Cs2(NO2)(NO3) (Ima2) | HSE | calculated band-gap energy 4.2 eV
CaYSbSe4 (P2/m) | HSE | calculated band-gap energy 1.2 eV
TiRh2Cu (P4/mmm) | r2SCAN+rVV10 | largest site-resolved magnetic moment 0.06 μB | saturation magnetic polarisation J$_s$ 0.03 T | magnitude of the spin polarisation of the Fermi-level density of states 17 %
MgCd$_3$S$_4$ (Pmn2$_1$, #31) | HSE | calculated band-gap energy 2.8 eV
Ta4Cu3 (P6/mmm), (10-10) surface | r²SCAN | surface energy σ 2.6 J/m^2
Ag$_8$Rh$_7$AsS$_{16}$ (Cm, #8) | r2SCANh | enthalpy of formation -0.5 eV/atom
perovskite SmInO$_3$ | HSE (remark: 4f levels left out) | calculated band-gap energy 4.3 eV [expt.: optical gap 4.12 eV (powder, diffuse reflectance)]
Sc$_3$S$_4$ (I4/mmm, #139), (1 0 0) face | r²SCAN | E$_{vac}$ − E$_F$ 3.7 eV
Li$_6$Ca$_3$Sn$_5$ (Immm, #71) | r²SCAN | atomic volume 23 Å³/atom
quaternary Heusler MnCoNiSn | r²SCAN | shear modulus G 78 GPa | modulus of elasticity 201 GPa
YCo2Si2 (I4/mmm) | r²SCAN | calculated band-gap energy 0.0 eV
δ′-NbN, (20$\bar{2}$1) face | r²SCAN | surface energy σ 2.5 J/m^2